Computed values

LaMg2MnGaP4 (P3m1) by r2SCAN+rVV10 -> net magnetic moment 0.00 μB per atom
VAsO3 (Pnma) by r2SCAN+U -> density 5.31 g/cm³, energy above competing phases 106 meV/atom
Sr3C3I2 (Cmcm) by HSE06 -> theoretical band gap 1.64 eV
Cu2ThO4 (P42/nnm) by r2SCAN+U -> density 8.06 g/cm³, energy above competing phases 182 meV/atom
Pt3Ge5 (P21/c), no spin by r2SCAN -> density 10.99 g/cm³, cohesive energy 4.93 eV/atom, states at Fermi level 0.348 per eV per atom
SnSb2Se3S (Pmc21) by r2SCAN+rVV10 -> volume 27.2 Å³ per atom
MnB4 (manganese tetraboride) (Pnnm) by the RPA on formation and cohesion (on r2SCAN's orbitals) (remark: from α-Mn) -> formation energy by the RPA -0.22 eV per atom
Sc3ZrO (100) (Cm) by r2SCAN -> surface energy 1.46 J/m²
Re3Tc3MnB3 (P63mc) by r2SCAN -> shear modulus 157 GPa, Young's modulus 403 GPa
NiCo3S4 (I-42m) by r2SCAN+rVV10 (remark: the magnetic order is undecided) -> net magnetic moment 0.12 μB per atom
CaH2 (calcium hydride) (Fm-3m) by r2SCAN -> net magnetic moment 0.00 μB per atom
Cu5RuO4 (P-1) by r2SCAN -> largest atomic moment 0.55 μB, magnetisation 0.03 T, size of the spin polarisation at Fermi level 65 %
YV5Co3 (I4/mmm) by r2SCAN -> formation energy -0.04 eV per atom
Fe3Co4 (R-3) by r2SCAN -> bulk modulus 200 GPa
ZnAl2Se4 (zinc aluminum selenide) (P-42c) by r2SCAN -> shear modulus 9 GPa, Young's modulus 22 GPa
FePtInO5 (P-1) by r2SCAN+U -> net magnetic moment 0.00 μB per atom
MnFeSc2O6 (11-20) (P31m) by r2SCAN (remark: may be polar) -> surface energy 1.15 J/m²
AuSbTe3 (C2/m) by a learned potential, on a structure that the potential relaxed and DFT didn't -> volume by a learned potential, on a structure that it relaxed and DFT didn't 27.18 Å³ per atom, formation energy by a learned potential, on a structure that it relaxed and DFT didn't -0.032 eV per atom, energy above rivals by a learned potential, on a structure that it relaxed and DFT didn't 49 meV per atom
LiBa3Sc2InAs2O5 (I-4m2), light: sun, lifetime: 1, gap: HSE06, bands: semilocal by a photovoltaic cell's simulation (drift-diffusion, with HSE06's gap and AMSET on r2SCAN's bands) -> cell efficiency in sunlight 15.7 %, open-circuit voltage in sunlight 1.09 V, short-circuit current per watt in sunlight 176 mA/W, fill factor in sunlight 81 %
BaMgO2 (P3121) by r2SCAN -> shear modulus 43 GPa, Young's modulus 110 GPa
AgGeF3 (P21/c) by r2SCAN -> volume 16.4 Å³ per atom
TbInSiO5 (C2/c) by r2SCAN -> volume 12.3 Å³ per atom
CoSn (P6/mmm) by r2SCAN -> density 8.62 g/cm³, cohesive energy 3.94 eV/atom, states at Fermi level 0.507 per eV per atom
BaGe2NbN5 (P21) by r2SCAN -> formation energy -0.68 eV per atom
NiCrVO5 (C2/c) by r2SCAN -> density 4.33 g/cm³, energy above competing phases 45 meV/atom, cohesive energy 5.53 eV/atom
Sr2TiSiO6 (Pna21), no spin by r2SCAN -> volume 13.5 Å³ per atom
Ti5NiN (C2/m) by r2SCAN -> volume 14.0 Å³ per atom
ThMn4Sb12 (Im-3) by r2SCAN -> shear modulus 28 GPa, Young's modulus 69 GPa
La2Cu2Tc3O10 (P21/c) by r2SCAN+U -> bulk modulus 144 GPa
2H delafossite silver aluminum oxide by HSE06 -> theoretical band gap 2.84 eV [measured: AgAlO2 (Pna21): optical gap 2.8 eV (give or take 0.1, at an unstated temperature, by diffuse reflectance, on a powder)]
InGeO (C2/c) by r2SCAN -> net magnetic moment 0.00 μB per atom
YTh3Cr8Al6C6 (Cm) by PBEsol -> largest atomic moment 0.63 μB, magnetisation 0.00 T, size of the spin polarisation at Fermi level 1 %